DFT results

At the r²SCAN+rVV10 level, the (100) surface of CoSbS (space group Pbca) (no spin) shows a surface energy per unit area of 1.3 J/m^2.

According to r²SCAN+rVV10, orthorhombic InSbTe₄ (space group Cmc2₁) has a volume per atom of 37 Å3/atom.

According to r2SCAN, monoclinic Gd₄N₂S₃ (space group C2/m) has a volume per atom of 22 Å3/atom.

According to HSE06, MgBeTe2 (space group I-42d) has a volume per atom of 28 Å3/atom.

At the r2SCAN level, tetragonal WAl (space group P4/nmm) shows a mass per unit volume of 11.41 g/cm3, a decomposition energy ΔEd (compound minus competing phases) of 27 meV atom⁻¹, a cohesive energy of the solid of 5.90 eV atom⁻¹ and a Fermi-level density of states of 0.40 per eV per atom.

According to HSE06, Na2TiTeO6 (space group R3) has a calculated lowest direct bandgap of 4.54 eV.

At the r2SCAN level, the (411) surface of Mg8Sn (space group I4/mmm) shows a surface energy per unit area of 0.7 J/m^2.

According to r2SCAN, V_Os⁰ in orthorhombic Zr₅₄Os₁₇ (space group Immm) (in the osmium-rich limit) has a ΔEf of 2.5 eV.

At the r²SCAN+rVV10 level, CdBeSe2 (space group I-42d) shows a mass per unit volume of 5.30 g/cm3, a decomposition energy ΔEd (compound minus competing phases) of 23 meV atom⁻¹ and a cohesive energy of the solid of 3.47 eV atom⁻¹.

At the HSE06, as a correction to r²SCAN+rVV10 level, the (112) facet of tetragonal Cd₂TeSe (space group P4̄m2) (atoms: as cut) shows an ionization energy I from DFT-HSE06 of 5.30 eV and a HSE06 electron affinity of 3.88 eV.

At the r2SCAN level, Sc5Si3 (space group P63/mcm) (no spin) shows a mass per unit volume of 3.27 g/cm3, a cohesive energy of the solid of 5.08 eV atom⁻¹ and a Fermi-level density of states of 0.603 per eV per atom. When Sc5Si3 (Mn5Si3 type, P63/mcm) is measured, the density is 3.3 g/cm³.

According to r2SCAN, the (111̄) facet of monoclinic K₂SnSe₃ (space group P2₁/c) has a surface energy per unit area of 0.2 J/m^2.

At the r²SCAN+rVV10 level, tetragonal GaCrTeO₆ (space group P4₂nm) shows a formation energy of -1.9 eV atom⁻¹.

According to RPBE, orthorhombic Ag₂CdGeS₄ (space group Pna2₁) has an Ead of H using RPBE of 0.94 eV.

At the r²SCAN+rVV10 level, orthorhombic strontium disilicide (SrSi₂) (space group Pnma) shows a bulk modulus B of 41 GPa. When SrSi2 (SrSi2 type, P4332) is measured, the bulk modulus is 50.3 GPa.

According to r2SCAN, triclinic Bi₇Ta₃O₁₈ (space group P1) has a volume per atom of 15 Å3/atom. Measurements on Bi7Ta3O18 (P1) find a volume of 14.47 Å³/atom (293 K, diffraction).

At the r2SCAN level, the (100) facet of cubic HgSc₁₆Ge₇Se₃₂ (space group P4̄3m) (remark: may be polar) shows a surface energy per unit area of 0.5 J/m^2.

At the vdW-DF-cx level, the (0001) facet of trigonal Ta₂CTe₂ (space group P3̄m1) shows a surface energy per unit area of 0.2 J/m^2.

At the r²SCAN+U level, cubic Gd₇YV₈F₄₈ (space group Fm3̄m) shows a volume per atom of 18 Å3/atom.

At the r2SCAN level, anti-Th3P4-type La₄Bi₃ shows a mass per unit volume of 8.05 g/cm3, a decomposition energy ΔEd (compound minus competing phases) of 24 meV atom⁻¹, a cohesive energy of the solid of 4.34 eV atom⁻¹ and a Fermi-level density of states of 0.59 per eV per atom.

At the r²SCAN+U level, tetragonal Cu₁₆Cd₇CrO₃₂ (space group I4̄) shows a mass per unit volume of 6.70 g/cm3, a decomposition energy ΔEd (compound minus competing phases) of 58 meV atom⁻¹ and a Fermi-level density of states of 0.11 per eV per atom.

At the r²SCAN+rVV10 level, Zn2NBr (space group Pnma) shows a mass per unit volume of 5.24 g/cm3, a decomposition energy ΔEd (compound minus competing phases) of -100 meV atom⁻¹ and a cohesive energy of the solid of 2.93 eV atom⁻¹.

At the HSE06 level, monoclinic TlCa₂Cl₅ (space group P2₁/c) shows a calculated band gap Eg of 5.0 eV.

At the r2SCAN level, tetragonal LiPdAu₂O₄ (space group P4₂/mmc) shows a volume per atom of 12 Å3/atom.